Computed values

* Ge4S2SeTe, Vac(Ge)^{0} (next to 2 S and 1 Te) in a sheet, 32-atom simulation cell, with respect to the elemental phases: r2SCAN+rVV10 (remark: doubtful: it includes the strain energy of another functional's geometry) defect formation energy 0.2 eV
* C2P2Te, atomically thin sheet: r2SCAN meta-GGA theoretical band gap 0.0 eV
* CoMnCTe in Pmn21, (100) surface, 4.4 Å film: DFT (PBEsol) surface energy 1.5 J/m²
* RuNiSi2 in Pmn21: PW91 theoretical gap between filled and empty levels 0.000 eV
* orthorhombic NbTi3Si4 in Pmmm, #47: DFT (PBEsol) density of states within about 0.4 eV of the Fermi level 0.608 states/eV per atom
* Cd5SSe4 in R3m, (11-20) surface, 6.5 Å film: DFT (PBE) ionization potential 5.7 eV
* cubic NaCu2 in Fd-3m, #227, La(Na), on 1 of 8 sublattice sites: DFT-LDA density of states within about 0.4 eV of the Fermi level 0.345 states/eV per atom
* monoclinic Bi3SbSeTe5 in Cm, #8, atomically thin sheet, 1L: HSEsol theoretical smallest direct gap 1.471 eV
* Mo2S2SeTe in P3m1, neutral S vacancy (site 1 of 2), 24-atom cell: rev-vdW-DF2 (remark: doubtful) net spin moment of the cell 0.116 μB, largest spin moment on one atom 0.034 μB
* NiAs-type chromium antimonide (11-20), 8.0 Å slab: DFT-LDA net moment 1.4 μB per atom
* Al3InSb3As in R3m: DFT (PBE) (remark: doubtful) static permittivity 16
* rhombohedral tantalum(IV) sulfide in R-3m, #166, atomically thin sheet, 2-layer: DFT (PBE) density of states within about 0.2 eV of the Fermi level 0.472 states/eV per atom
* 1T-hafnium diselenide in P-3m1, #164, atomically thin sheet, 5-layer: r2SCAN+rVV10 electron affinity 5.1 eV
* orthorhombic barium disilicide, Si(i)^{0}, 24-atom supercell: DFT (PBE) largest shift of a host atom 0.718 Å
* tetragonal LaIrSi3 in I4mm, #107, Vac(Ir)^{0}, 45-atom simulation cell, with respect to the elemental phases: optB88-vdW (remark: doubtful: it includes the strain energy of another functional's geometry) defect formation energy 3.5 eV
* rhombohedral IGZO in R3m, #160: DFT (PBEsol) volume 12 Å³ per atom
* fcc cobalt (111), 10.0 Å slab: DFT (PBEsol) mean distance to the nearest neighbour 2.423 Å, distance between the film's outermost nuclei 7.960 Å, shortest distance between two atoms 2.415 Å
* orthorhombic HInO2 (100) in Pmn2_1, #31, 4.9 Å slab: HSE06@PBE theoretical smallest direct gap 3.144 eV [lab value: HInO2 (Pmn21): optical gap = 3.7 eV (at an unstated temperature, by diffuse reflectance, on a powder)]
* monoclinic yttrium niobate in P2/c, #13, Sc(Y), on 1 of 4 sublattice sites: DFT (PBEsol) substitution energy 1.0 eV
* rhombohedral Zn2SSe (11-20) in R3m, #160, 7.8 Å slab: PBE+D3(BJ) electron affinity 3.6 eV
* orthorhombic InAl3AsPSb2 in Pmm2, #25, In(P)^{0}, 32-atom simulation cell, with respect to the elemental phases: r2SCAN meta-GGA defect formation energy 2.6 eV
* trigonal Ti4Al2CN (10-10) in P-3m1, #164, 13.0 Å slab: DFT (PBEsol) mean distance to the nearest neighbour 2.233 Å, distance between the film's outermost nuclei 11.81 Å, shortest distance between two atoms 2.002 Å
* rhombohedral Ga2Al3As5 (11-20) in R3m, #160, 6.1 Å slab: DFT (PBE) ionization potential 5.2 eV
* rhombohedral Sn2GeSi (11-20) in R3m, #160, 4.3-Å-thick slab passivated with hydrogen: DFT-LDA theoretical smallest direct gap 1.986 eV
* CdCl2-type CoCl2 in R-3m, sheet, 2 layers: MS2 largest spin moment on one atom 2.545 μB
* hexagonal Ru3Ga (0001) in P6_3/mmc, #194, 4.3 Å slab: optB88-vdW (remark: doubtful: it includes the strain energy of another functional's geometry) surface energy 1.7 J/m²
* cubic cesium hexachlorohafnate (111) in Fm-3m, #225, 11.9 Å slab: DFT (PBE) electron affinity 2.5 eV
* beta-BaZn2P2 (100), 4.0 Å slab: AM05 theoretical smallest direct gap 1.227 eV
* CaCuO2 in P4/mmm, neutral Cu vacancy, 32-atom cell: DFT (PBEsol) mean outward shift of the defect site's first shell of neighbours 0.107 Å, largest shift of a host atom 0.128 Å
* rhombohedral LuInO3 in R-3, #148: r2SCAN meta-GGA lattice constant a 5.589 Å, lattice constant c 14.74 Å, density 8.442 g/cm³, mean distance to the nearest neighbour 2.152 Å, shortest distance between two atoms 2.146 Å [lab value: LuInO3 (P63cm): density = 8.3 g/cm³]
* tetragonal copper(II) oxide (101) in P4_2/mmc, #131, 10.2 Å slab: DFT (PBE) mean distance to the nearest neighbour 1.899 Å, distance between the film's outermost nuclei 8.763 Å, shortest distance between two atoms 1.845 Å
* Sc2AlIn3N6 in P1: DFT (PBE) volume 15 Å³ per atom